According to r²SCAN, ScNi2Ge2Si [I4/mmm] has a bulk elastic modulus of 133 GPa.
At the r²SCAN level, DyPt2Si2 [P4/nmm] shows a bulk elastic modulus of 169 GPa.
At the r²SCAN level, YRu2Al2B [P4/mmm] shows a bulk elastic modulus of 155 GPa.
At the r²SCAN level, L12 Cu3Au [Pm-3m] shows a bulk elastic modulus of 161 GPa. Measurements on it find a bulk modulus of 152 GPa.